Calculated properties

HSE06 run on monoclinic Cs₂RbKF₄ [P2/m] finished: theoretical E_gap = 7.4 eV
HISS run on tetragonal Ca₃Zn₂Ga [P4/mmm], under biaxial strain of -1% in the (100) plane finished: theoretical E_gap = 0.0 eV
HSE06 run on tetragonal CdZnSSe [P4̄m2] finished: theoretical E_gap = 2.1 eV; vs lab value: Cd0.5Zn0.5S0.5Se0.5 (wurtzite, P63mc): band gap 2.45 eV (film, 300 K, optical transmission)
HSE06 run on cubic Au₆BSn₂ [Fm3̄m] finished: theoretical E_gap = 0.0 eV